hafnium titanium boride HfTiB₂ in P2₁/m, no. 11, +0.5% biaxial strain in the (001) plane by SCAN -> DOS within ~0.2 eV of E_F 0.474 states/eV per atom
cadmium magnesium oxide CdMgO₂ in P3m1, no. 156 by MACE-MPA-0+D3(BJ) (machine-learned potential) -> volume per atom 14 Å³/atom
beta-MnNi, at 8 GPa by revPBE -> total DOS at the Fermi energy 0.784 states/eV per atom, mean magnitude of the group velocity on the Fermi surface 3.506 10⁵ m/s, spin polarization P close to the Fermi level -70.36 %, maximum atom-resolved spin moment 3.337 μ_B
W2MoCrN4 in P-3m1, -3% uniaxial strain along [0001] by DFT-r2SCAN (remark: doubtful: the average over energy may be far from the value at the Fermi level itself, and can even change the other way) -> DOS within ~0.2 eV of E_F 0.428 states/eV per atom
Ba2ZrTiO6 in Fm-3m by DFT-r2SCAN -> volume per atom 14 Å³/atom
Ti₂TaCo₆Al₃ intermetallic in Pmm2, no. 25, +1.5% biaxial strain in the (001) plane by optB86b-vdW -> calculated energy gap 0.0 eV
antifluorite magnesium plumbide by AM05 (remark: doubtful) -> DOS within ~0.2 eV of E_F 0.122 states/eV per atom
NaLi3C2O6 in C2/m by GLLB-SC -> electron effective mass m* 0.83 m₀
YNi₄Ga₄Al₄ intermetallic in I4/mmm, no. 139 by DFT-PBE -> net magnetic moment μ 0.0 μ_B/atom
TaSiC2 in P3m1, +2.25% biaxial strain in the (0001) plane by DFT-r2SCAN -> DOS within ~0.2 eV of E_F 0.166 states/eV per atom
RhCo intermetallic in R-3m, no. 166, +1.2% biaxial strain in the (11-20) plane by DFT-PBE -> volume per atom 13 Å³/atom
TaWNb intermetallic in Amm2, no. 38 by DFT (LDA) -> DOS within ~0.2 eV of E_F 0.970 states/eV per atom
titanium tungsten vanadium carbide TiWVC₂ in R3m, no. 160 by PET-OMat-S (machine-learned potential) -> min. optical phonon freq. at Γ (imag. as negative) 132.4 cm-1
HfSi2N4 in P21/m by DFT-PBEsol -> calculated min. direct gap 2.265 eV
SiO2 in P42/mnm, on the lattice of GeO2 by HSEsol -> calculated energy gap 4.1 eV; vs measured: unstrained SiO2 (phase not stated): band gap 9.0 eV (indirect)
sodium lanthanum zirconium oxide NaLaZr₂O₆ in Pmma, no. 51, +1.2% biaxial strain in the (010) plane by DFT-PBE -> volume per atom 14 Å³/atom
CoC2N2S2, sheet, +3% uniaxial strain in its plane, at right angles to a shortest lattice vector by DFT-PBE -> lateral strain ε_lat (in-plane) -0.648 %
Sb₄Se₃Te₃, ultrathin sheet, +1.5% uniaxial strain along a shortest lattice vector by HSE06@PBE -> electron affinity (EA) 4.6 eV
Ge₃Si in P3m1, no. 156 by DFT-PBEsol -> a-axis lattice constant 3.960 Å, c 6.527 Å, ρ_calc 4.609 g/cm³, average nearest-neighbor distance 2.423 Å, min. Si–1NN distance 2.417 Å, longest Si bond length in the first coordination shell 2.418 Å
Nb₆InPb intermetallic in Pm-3, no. 200 by DFT-PBEsol -> volume per atom 18 Å³/atom
lithium cadmium hydride LiCdH₂ in P4/mmm, no. 123, at 10 GPa by DFT-r2SCAN -> a-axis lattice constant 3.777 Å, c 2.827 Å, ρ_calc 4.998 g/cm³, average nearest-neighbor distance 2.006 Å, min. Cd–1NN distance 1.888 Å, longest Cd bond length in the first coordination shell 1.888 Å
AlGaP2 in P-4m2, -2.25% uniaxial strain along [110], other dimensions held by GFN1-xTB (tight binding) (remark: without LO-TO splitting) -> maximum zone-center phonon frequency (no LO-TO splitting) 386 cm-1
hexagonal boron nitride, +1% uniaxial strain along [11-20] by rev-vdW-DF2 (remark: doubtful) -> harmonic average of the effective mass of holes over crystal directions 0.956 m₀
lanthanum scandium oxide La₃ScO₆ in R3, no. 146 by DFT-PBEsol -> harmonic average of the effective mass of holes over crystal directions 2.071 m₀
Pb6S5Se in P-3m1 by RPBE (remark: doubtful) -> harmonic average of the effective mass of holes over crystal directions 0.146 m₀
hafnium niobium titanium oxide HfNbTi₂O₈ in Pm, no. 6 by DFT-PBE -> maximum atom-resolved spin moment 0.280 μ_B
potassium iridium chromium fluoride K₆IrCrF₁₂ in R-3m, no. 166, at 4 GPa by DFT-PBE -> a-axis lattice constant 6.157 Å, c 30.08 Å, ρ_calc 3.566 g/cm³, average nearest-neighbor distance 2.221 Å, min. Cr–1NN distance 1.905 Å, longest Cr bond length in the first coordination shell 1.905 Å
Cd3Zn2O5 in I4/mmm, on the lattice of Mg3Zn2O5 by HSEsol -> calculated min. direct gap 3.638 eV; vs measured: Cd0.6Zn0.4O (alloy, Fm-3m): smallest direct gap 2.7 eV (film)
lead vanadium sulfide PbVS₃ in Pm-3m, no. 221 by SCAN -> volume per atom 20 Å³/atom
nickel tungsten molybdenum oxide Ni₄W₃MoO₁₆ in C2, no. 5 by DFT-r2SCAN -> net magnetic moment μ 0.0 μ_B/atom
Ni₈GeSi₇ in Cm, no. 8 by WC (remark: doubtful: it includes the strain energy of another functional's geometry) -> enthalpy of formation -0.5 eV per atom
Ti₃Se₄Te₂ in P-3m1, no. 164 by DFT-PBE -> DOS within ~0.2 eV of E_F 0.398 states/eV per atom